With Buckingham (force field), we obtain for trigonal titanium oxide TiO2 (space group P3221, no. 154) (+1.6% biaxial strain parallel to (0001), zero out-of-plane strain) an energy relative to the unstrained structure of 5.097 meV/atom and an average in-plane stress (tensile positive) of 2.327 GPa. Measurements on Mg (P63/mmc) at ambient pressure find a volume of 23.24 Å³/atom (diffraction). With r2SCAN, we obtain for hexagonal close-packed Mg (at a pressure of 8 GPa) a V/N of 19.3 A^3/atom. With revTPSS, we obtain for orthorhombic calcium tin antimonide Ca2SnSb (space group Amm2, no. 38) (biaxially strained by +1.6% in the (010) plane) a theoretical band gap of 0.00 eV. With HSE06, we obtain for a nanosheet of TiVSe2Te2 (remark: doubtful: this k-mesh is coarse for a metal) an E_vac − E_F of 4.98 eV. With PBEsol, we obtain for tetragonal Ru2IrNi2Al5 intermetallic (space group P4mm, no. 99) a length of lattice vector a of 2.968 angstrom, a c-axis lattice parameter of 14.38 angstrom, a density of 8.473 g cm⁻³, an average nearest-neighbor distance ⟨d_NN⟩ of 2.521 angstrom, a smallest first-neighbour distance of aluminum of 2.478 angstrom and a longest Al–X distance (X = first-shell neighbor) of 3.041 angstrom. With PBEsol, we obtain for Hf2Au (space group I4/mmm) (+1.5% biaxial strain in the (001) plane) a lowest zone-centre optic mode frequency (negative when imaginary) of 78.78 1/cm. Calculations on monoclinic ScVMo2 intermetallic (space group P2/m, no. 10) with PBEsol yield a heat of formation of 0.12 eV/atom. With WC, we obtain for hexagonal RhB a D(E) averaged from about 0.2 eV below to about 0.2 eV above E_F of 0.128 states/eV per atom. With r2SCAN, we obtain for trigonal ordered Si0.5Ge0.5 (space group P3m1, no. 156) (biaxially strained by +1% in the (10-10) plane) a reciprocal of the direction-averaged inverse hole effective mass of 0.134 m_e, an energy relative to the unstrained structure of 2.548 meV/atom and an average in-plane stress (tensile positive) of 1.879 GPa. Calculations on monoclinic molybdenum titanium selenide MoTi2Se6 (space group C2/m, no. 12) with rVV10 yield an average Ti-site bond length (6 nearest neighbors) of 2.576 angstrom. With GFN1-xTB (tight binding), we obtain for bcc Sn a relative energy E_rel (reference: P63/mmc structure) of -1140 meV/atom. With PBE0@PBE, we obtain for δ-CsPbI3 (remark: doubtful: the k-mesh, or the interpolation on it, may be too coarse) a theoretical minimum direct band gap of 3.912 eV. With LDA, we obtain for Li7TaO6 (space group R3) (+4.5% uniaxial strain along [0001], other dimensions held) an energy relative to the unstrained structure of 9.816 meV/atom and a uniaxial stress (tension positive) of 8.083 GPa. Calculations on orthorhombic TlGaPAs (space group Pmm2, no. 25) (+1.5% biaxial strain parallel to (001), zero out-of-plane strain) with MACE-MPA-0 (machine-learned potential) yield an energy relative to the unstrained structure of 4.104 meV/atom and an average in-plane stress (tensile positive) of 1.643 GPa. With optB88-vdW, we obtain for orthorhombic ordered W0.25Mo0.75Te2 (space group Pmm2, no. 25) (uniaxial strain ∥ [001]: +2%) a theoretical minimum direct band gap of 0.865 eV. In experiments on LaCrGe3 (hexagonal, P63/mmc), the band gap is 0 eV (metallic, no gap). Calculations on LaCrGe3 (space group P63/mmc) (no spin) with LDA yield a theoretical band gap of 0.00 eV. With optB86b-vdW, we obtain for CrFeGa2 (space group P4/mmm) a theoretical band gap of 0.00 eV. As measured, ScBi (Fm-3m) has a = 5.954 Å (NaCl type, X-ray diffraction). With PBE, we obtain for rock-salt ScBi a density of 7.681 g cm⁻³, an average nearest-neighbor distance ⟨d_NN⟩ of 3.017 angstrom, a length of lattice vector a of 6.033 angstrom and an average Bi-site bond length (6 nearest neighbors) of 3.017 angstrom. Calculations on rhombohedral ScTaPd2Pb2 intermetallic (space group R3m, no. 160) with BLYP yield a heat of formation of -0.27 eV/atom. Calculations on tetragonal lithium indium iron oxide Li2InFeO4 (space group I-4m2, no. 119) with SevenNet-0 (machine-learned potential) yield a bulk modulus B_0 of 101 GPa. As measured, YAlO3 (perovskite, Pnma) has a formation enthalpy of -1813.4 kJ/mol, or -3.7589 eV/atom (298 K). With PBE, we obtain for cubic perovskite YAlO3 a heat of formation of -3.15 eV/atom. With MS2, we obtain for monoclinic ordered Ge0.25Si0.75O2 (space group C2, no. 5) a theoretical band gap of 5.20 eV. Calculations on α-MoSi2 (space group I4/mmm) with PBEsol (remark: doubtful: it includes the strain energy of another functional's geometry) yield a relative energy E_rel (reference: P6222 structure) of -27.76 meV/atom. Calculations on rhombohedral ordered Cd0.25Hg0.25Zn0.5Te (space group R3m, no. 160) with PBEsol (remark: doubtful: the gap is so narrow that the bands may be inverted) yield a conduction-band effective mass of 0.03 m_e.